Calculated properties

Calculations on ZnPt₂B (Imma) with PBEsol yield an electronic density of states near the Fermi level (within about 0.4 eV) of 0.244 states/eV per atom and a highest zone-center phonon frequency of the computed cell of 636.8 cm-1.
With MACE-MPA-0 (machine-learned potential), we obtain for SrTiPd2Al (I-4m2) a mean atomic volume of 20.7 Å³ per atom.
With SCAN+rVV10, we obtain for Al₄Ga₂NiY (P4/mmm) an enthalpy of formation of -0.58 eV atom⁻¹.
With HSE06, we obtain for Cd₅MgS₂Te₄ (P3m1) (remark: without LO-TO splitting) an ω_max(Γ) of 363 cm-1.
Calculations on GeHfO₃ (R3m) with PBEsol yield a m_h* (harmonic average over directions) of 1.359 m0, a G_H of 48.85 GPa, a Hill-averaged Young's modulus of 130.1 GPa, a second-order elastic constant C11 of 253.6 GPa and a second-order elastic constant C12 of 142.4 GPa.
Calculations on Sc6CoPtCu4 (C2/m) with PBEsol yield an enthalpy of formation of -0.45 eV atom⁻¹.
With HSE06, we obtain for SnIn₂MgAs₄ (I-42m) (at p = 0.5 GPa) a calculated minimum direct band gap of 0.894 eV.
Calculations on Rb₂NaTeF (P4/mmm) with PBEsol+D3 yield an enthalpy of formation of -1.77 eV atom⁻¹.
Calculations on K2YBiSe2S2 (P2/m) with r2SCAN yield a highest zone-center phonon frequency of the computed cell of 241.0 cm-1 and a mixing energy relative to K₂YBiS₄ and K₂YBiSe₄ in the P2/m structure of 4.769 meV per atom.
Calculations on K2CdSnS3Se (Cm) with PET-MAD-S 1.6 (machine-learned potential) yield a mean atomic volume of 29.0 Å³ per atom.
With PET-MAD-S 1.6 (machine-learned potential), we obtain for MoWC (P-3m1) an enthalpy of formation of -0.05 eV atom⁻¹.
With PBEsol+U, we obtain for GdNi2 (Fd-3m) a net magnetic moment μ of 0.00 μ_B/atom. When GdNi2 (Fd-3m) is measured, the saturation moment per atom is 2.37 μB (cubic Laves, 4.2 K).
Calculations on TaNbAs2P2 (P-1) with PET-MAD-S 1.6 (machine-learned potential) yield a S-wave velocity of the polycrystalline material of 3.246 km/s and a Debye temperature from elastic wave velocities of 415.4 K.
With PET-OMAD-S (machine-learned potential), we obtain for AlNbTaTi (F-43m) a G_H of 35.75 GPa, a Hill-averaged Young's modulus of 99.11 GPa, a second-order elastic constant C11 of 161.0 GPa, a second-order elastic constant C12 of 137.7 GPa, a second-order elastic constant C44 of 72.29 GPa and a Poisson's ratio (Voigt–Reuss–Hill average) of 0.386.
Calculations on Al2AsSb (P-4m2) (-2.4% biaxial strain in the (001) plane) with HSE06 (remark: without LO-TO splitting) yield an ω_max(Γ) of 382 cm-1.
With r2SCAN, we obtain for InAl₄NAs₄ (Imm2) a m_e* of 0.13 m0.
Calculations on Ga₃InP₃Sb (P3m1) (under biaxial strain of -0.8% in the (11-20) plane) with HSE06 yield a calculated bandgap of 0.30 eV.
With HSE06, we obtain for Ga₅AsSb₄ (Cm) a calculated minimum direct band gap of 0.673 eV and a m_h* (harmonic average over directions) of 0.091 m0. As measured, GaAs0.2Sb0.8 (alloy, F-43m) has a band gap of 0.68 eV (polycrystal, 300 K, optical).
With TM, we obtain for TiBaAs₂ (P6₃/mmc) (under biaxial strain of +2.4% in the (0001) plane) (remark: doubtful) a strain energy of 7.064 meV per atom.
With r2SCAN+rVV10, we obtain for Mn₇S₃Te₄ (Imm2) (remark: not the ground state) a highest spin moment of any atom of 4.604 μB.
Calculations on rock-salt InP (Fm-3m) with PET-OMat-S (machine-learned potential) yield a mean atomic volume of 21.2 Å³ per atom. When InP (F-43m) is measured, the volume is 25.41 Å³/atom (diffraction).
Calculations on AlAg₄Ti (Cmmm) with r2SCAN yield a mean atomic volume of 16.5 Å³ per atom.
Calculations on Zn₂LaBaSi₂ (P-3m1) with r2SCAN yield a mean atomic volume of 24.6 Å³ per atom.
With SevenNet-l3i5+D3(BJ) (machine-learned potential), we obtain for Sr₂KAsO (P4/mmm) (remark: without LO-TO splitting) an ω_max(Γ) of 387 cm-1.
Calculations on Al₃InP₃Sb (Pmm2) with LAK yield a m_h* (harmonic average over directions) of 0.318 m0.
Calculations on ZnSrSi (I4₁md) with HSE06 yield an electronic density of states near the Fermi level (within about 0.2 eV) of 0.323 states/eV per atom.
With HSE06, we obtain for Ru₂HfZr (P4/mmm) a calculated bandgap of 0.00 eV.
With LDA, we obtain for Ga₂In₂SSe₃ (Pm) a mean atomic volume of 25.1 Å³ per atom.
Calculations on stannous telluride (R3m) with LDA yield a relative energy (rocksalt phase = 0) of -0.010 meV per atom.
Calculations on LiHfRhPb (F-43m) with r2SCAN yield a m_h* (harmonic average over directions) of 0.482 m0.
Calculations on Co₅AlTa₂ (C222) (uniaxial strain ∥ [100]: -1.2%) with optB86b-vdW yield an electronic density of states near the Fermi level (within about 0.2 eV) of 0.948 states/eV per atom, a spin polarization around the Fermi energy of -25.17 % and a highest spin moment of any atom of 0.868 μB.
With r2SCAN+D3(BJ), we obtain for PtSnS₂Te₂ (P2/m) (uniaxial strain ∥ [100]: -3.6%) (remark: without LO-TO splitting) an ω_max(Γ) of 311 cm-1.